With HSEsol, we obtain for the Mg8La (110) surface (I4/mmm) (20.3 Å thick film) a N(E) within ~0.2 eV of EF of 0.444 states/eV per atom.
Experimentally, RaF2 (Fm-3m) has a volume of 21.52 Å³/atom (diffraction). With HSE, we obtain for RaF2 (Fm-3m) a volume per atom of 22 Å3/atom.
Calculations on LaH2I (P-3m1) with rVV10 yield an elastic stiffness constant C13 of 10.46 GPa, an elastic stiffness constant C33 of 48.01 GPa, an elastic stiffness constant C44 of 9.11 GPa and a Poisson's ratio νH in the Hill approximation of 0.263.
With EAM (force field), we obtain for PdPtAg7 (P-6) a bulk modulus of 114 GPa.
Calculations on a neutral F interstitial in CaNbSi2O7 (C2) (33-atom cell) with GGA-PBEsol yield a N(E) within ~0.4 eV of EF of 0.513 states/eV per atom.
With r2SCAN+rVV10, we obtain for a neutral Mo vacancy in Mo2Zn9Al3 (P-3m1) (42-atom cell, from the pure elements) an E_f of 3.0 eV.
Calculations on a neutral N vacancy (next to 2 Mo and 4 Ti) in Zr2Ti4MoN7 (P-1) (42-atom cell) with r2SCAN+D3(BJ) yield a N(E) within ~0.4 eV of EF of 0.345 states/eV per atom.
With r²SCAN, we obtain for a Cl_{Se} center in Hf6FeSe2 (P31m) (1 of 6 replaced) a N(E) within ~0.4 eV of EF of 0.637 states/eV per atom.